Computed values

Within DFT (r2SCAN), Pb3SeTe2 (Cmmm) (at 4 GPa) is found to have a volume of 28.0 Å³/atom.

W3Cr3C2N4 (P3m1, #156) (constrained to the Nb3Cr3C2N4 lattice) was studied in HSE12s, where its net magnetic moment equals 0.57 μB/atom.

Within DFT-PBEsol, HfMoSi3C5 (P3m1, #156) (remark: doubtful: the average over energy may be far from the value at the Fermi level itself, and can even change the other way) is found to have a density of states within about 0.2 eV of the Fermi level of 0.373 states/eV per atom.

YPdSi (P6_3/mmc, #194) was studied in hybrid DFT (HSE06), where its lowest optical phonon at the zone centre (negative if imaginary) equals 56.66 cm⁻¹.

BaTiRuO6 (P-31m) (at 1.5 GPa) was studied in DFT (r2SCAN), where its change in volume equals -2.276 %.

Within mTASK, SrBi2O4 (C2/m, #12) is found to have a computed band gap of 4.01 eV.

Ruddlesden-Popper Ba2SnO4 (I4/mmm) was studied in DFT (LDA), where its onset of strong absorption (10 per μm) equals 3.966 eV, its reflectance at 589 nm equals 14.39 %, its refractive index at 589 nm equals 2.223, its extinction coefficient at 589 nm equals 0.000, its refractive index at 193 nm equals 2.319 and its extinction coefficient at 193 nm equals 1.048.

WCu2Al (P4/mmm, #123) was studied in DFT (r2SCAN), where its lowest optical phonon at the zone centre (negative if imaginary) equals 130.9 cm⁻¹.

Within DFT-PBEsol, Cu7Co (I4/mmm, #139) is found to have a density of 9.268 g/cm³, a mean distance to the nearest neighbour of 2.517 Å, a lattice constant a of 5.034 Å, a lattice constant c of 7.125 Å and a mean distance from the Co site to its 12 nearest neighbours of 2.518 Å.

Within DFT-PBEsol, La2TbAg (P4/mmm, #123) is found to have a net magnetic moment of 1.60 μB/atom.

Within hybrid DFT (HSE06), MgScAlHfO6 (R3) is found to have a computed smallest direct gap of 6.558 eV and a hole mass (harmonic mean over directions) of 1.476 m_e.

P2-NaCoO2 (P63/mmc) was studied in DFT-PBEsol, where its formation energy equals -1.39 eV/atom.

Within B1WC, SrSn3Ti4O12 (Amm2, #38) (P = 16 GPa) is found to have a computed band gap of 1.81 eV.

Within SCAN, In3As2Sb (P-3m1, #164) is found to have a density of states within about 0.2 eV of the Fermi level of 0.459 states/eV per atom.

Within DFT (r2SCAN), HfZr2Ga4 (Immm, #71) is found to have a formation energy of -0.60 eV/atom.

Within rVV10, C4H12Si (Pnma) (at 8 GPa) is found to have a computed band gap of 6.34 eV.

Within DFT (r2SCAN), PdNi6Cu3Sn2 (P-3m1) is found to have a formation energy of -0.04 eV/atom.

Within DFT-PBEsol, TiRhCu2 (I4/mmm) (-3% uniaxial strain along [100]) is found to have a volume of 12.7 Å³/atom.

AgCuS (Cmcm, #63) was studied in BLYP, where its hole mass (harmonic mean over directions) equals 0.464 m_e.

ordered Zr0.5Ti0.5Se2 (P2/m, #10) ((001) biaxial strain, ε∥ = -3%, ε⊥ = 0) was studied in HSE06+D3(BJ), where its density of states within about 0.2 eV of the Fermi level equals 0.098 states/eV per atom, its energy relative to the unstrained cell equals 15.36 meV/atom and its mean in-plane stress, positive in tension equals -3.970 GPa.

Within DFT (r2SCAN), Fe4Pt (I4/m, #87) (up-up-down spin configuration) is found to have a largest spin moment on one atom of 3.012 μB.

Within DFT-PBEsol, Ba2Ca4TiO8 (I4/mmm, #139) (constrained to the Ba2Sr4TiO8 lattice) is found to have an onset of strong absorption (10 per μm) of 3.336 eV, a reflectance at 589 nm of 14.21 %, a refractive index at 589 nm of 2.210, an extinction coefficient at 589 nm of 0.000, a refractive index at 193 nm of 2.060 and an extinction coefficient at 193 nm of 0.875.

As measured, InN (P63mc) has a volume of 15.39 Å³/atom (diffraction). rock-salt InN was studied in PET-OMAD-S (machine-learned potential), where its volume equals 12.6 Å³/atom.

Tl3SeO4F (I4/mcm) was studied in hybrid DFT (HSE06), where its volume equals 19.7 Å³/atom.